DFT results

We ran PBEsol on the hafnium molybdenum oxide HfMoO₅ (space group Cm) (Cm order with 71% unlike pairs) (remark: doubtful) and found that its hole conductivity effective mass (directional harmonic mean) is 2.619 m_0. When chalcopyrite zinc tin antimonide is calculated with r2SCAN, the mean atomic volume is 31.6 Å3/atom. When intermetallic MnWAl₂ (space group P4/mmm) is calculated with PET-OMat-S (machine-learned potential), the minimum optical phonon frequency ω_min at the Γ point (imaginary modes negative) is 137.1 cm^-1. We ran PBEsol on the titanium bismuth scandium oxide TiBiSc₂O₆ (space group R3) (on the lattice of TiBiFe2O6) and found that its average nearest-neighbor distance is 1.997 Å and its average nearest-neighbor distance at the 6-coordinate Sc site is 2.067 Å. We ran LDA on B1 zirconium mononitride (+1% biaxial strain in the (001) plane) and found that its DOS near EF (about ±0.2 eV) is 0.325 states/eV per atom, its avg. Fermi velocity vF is 10.36 10⁵ m/s, its elastic strain energy is 4.795 meV atom⁻¹ and its mean biaxial stress (tension positive) is 6.403 GPa. When the titanium cobalt carbide Ti₃Co₂₀C₆ (space group Fm-3m) is calculated with PBE, the enthalpy of formation is -0.08 eV atom⁻¹. When Sc3C2Cl (space group P-3m1) is calculated with WC, the mean atomic volume is 14.6 Å3/atom. We ran PBEsol on Cs₂TeCl₃Br₃ (space group R3m) and found that its mean atomic volume is 33.7 Å3/atom. We ran PBE on the calcium ruthenium tin oxide Ca₂RuSnO₆ (space group I4/m) (on the lattice of Sr2RuSnO6) and found that its magnetization M is 0.20 μ_B/atom. We ran PET-OMat-S (machine-learned potential) on the aluminum indium gallium sulfide AlInGa₂S₆ (space group R3) (-1.2% biaxial strain in the (0001) plane) and found that its elastic strain energy is 3.142 meV atom⁻¹ and its mean biaxial stress (tension positive) is -2.171 GPa. When ordered W₀.₂₅Mo₀.₇₅Te₂ (space group Pmm2) is calculated with PBE+rVV10L (remark: doubtful), the hole conductivity effective mass (directional harmonic mean) is 1.433 m_0. When the hafnium nickel silicide HfNiSi₂ (space group P4/mmm) (on the lattice of TiNiSi2) is calculated with PBEsol, the DOS near EF (about ±0.2 eV) is 0.379 states/eV per atom, the avg. Fermi velocity vF is 5.621 10⁵ m/s and the highest spin moment of any atom is 0.000 Bohr magnetons. When intermetallic AgCuAl₂ (space group P4mm) (-3% uniaxial strain along [100]) is calculated with PBE, the DOS near EF (about ±0.2 eV) is 0.361 states/eV per atom. When VSeTe (space group P-6m2) is calculated with rev-vdW-DF2, the unit cell dimension a is 3.444 Å, the c-axis lattice parameter is 13.06 Å, the crystallographic density Dx is 6.374 g cm⁻³, the average nearest-neighbor distance is 2.600 Å, the smallest first-neighbour distance of selenium is 2.524 Å and the largest Se–ligand distance in the first coordination shell is 2.524 Å. When a sheet of diindium tritelluride (In₂Te₃) (+0.75% biaxial strain in its plane) is calculated with LDA, the DOS near EF (about ±0.2 eV) is 0.413 states/eV per atom, the elastic strain energy is 0.943 meV atom⁻¹ and the average in-plane stress (tensile positive) is 0.626 N/m. When HfMoN2 (space group P-6m2) is calculated with PET-OMAD-S (machine-learned potential), the mean atomic volume is 12.4 Å3/atom. When intermetallic NiRu₂ (space group I4/mmm) is calculated with PBEsol, the minimum optical phonon frequency ω_min at the Γ point (imaginary modes negative) is 178.6 cm^-1. We ran PET-MAD-S 1.6 (machine-learned potential) on Cs₃Cl₂Br (space group Immm) and found that its mean atomic volume is 44.7 Å3/atom. We ran PBE on a sheet of ZnCl2 (+1% biaxial strain in its plane) and found that its average nearest-neighbor distance is 2.498 Å, its z_max − z_min of the atomic positions is 2.715 Å, its smallest first-neighbour distance of zinc is 2.498 Å and its largest Zn–ligand distance in the first coordination shell is 2.498 Å. We ran revPBE on CrTe2 (space group Pa-3) (no spin) (remark: doubtful) and found that its DOS near EF (about ±0.4 eV) is 1.738 states/eV per atom. When CdS (F-43m) is measured, the volume is 24.81 Å³/atom (diffraction). When CdS (space group P63mc) is calculated with PBEsol, the mean atomic volume is 24.8 Å3/atom. When ordered Sn₀.₂₅Ge₀.₇₅ (space group P-3m1) (-1.6% biaxial strain in the (0001) plane) is calculated with PBEsol, the elastic strain energy is 5.568 meV atom⁻¹ and the mean biaxial stress (tension positive) is -2.224 GPa. When TaNbC2 (space group R-3m) (+2.4% biaxial strain in the (0001) plane) is calculated with PBE, the mean atomic volume is 11.6 Å3/atom. We ran PBE on Li₂MgSi₂O₆ (space group R-3) and found that its enthalpy of formation is -2.38 eV atom⁻¹. When L12 FeNi₃ (space group Pm-3m) is calculated with PET-OMat-S (machine-learned potential), the minimum optical phonon frequency ω_min at the Γ point (imaginary modes negative) is 202.3 cm^-1. We ran PBE+D3(BJ) on AgGaSeTe (space group P-6m2) and found that its DOS near EF (about ±0.2 eV) is 0.487 states/eV per atom. When B2 AuZn (space group Pm-3m) is calculated with PBEsol (remark: doubtful), the avg. Fermi velocity vF is 15.21 10⁵ m/s. When indigane (InH₃) (space group Pm-3m) is calculated with revPBE (remark: doubtful: it includes the strain energy of another functional's geometry), the enthalpy of formation is 0.37 eV atom⁻¹. When Ti3GeO8 (space group P3m1) (+1% biaxial strain in the (11-20) plane) is calculated with PBEsol, the elastic strain energy is 1.298 meV atom⁻¹ and the mean biaxial stress (tension positive) is 0.993 GPa. We ran HSE06@PBE on β-mercury(I) molybdate (+2.4% uniaxial strain along [001]) (remark: doubtful: the k-points may have missed a band edge, or a crossing of bands) and found that its calculated Eg is 2.91 eV. When intermetallic NdGa (space group Cmcm) (-2% biaxial strain in the (010) plane) is calculated with PBE, the largest Ga–ligand distance in the first coordination shell is 2.604 Å and the strain along the (010) plane normal is 1.642 %. We ran HSE06@PBE on the lithium niobium bismuth oxide Li₂NbBiO₆ (space group R-3) (+1.5% biaxial strain in the (0001) plane) and found that its calculated Eg is 2.62 eV.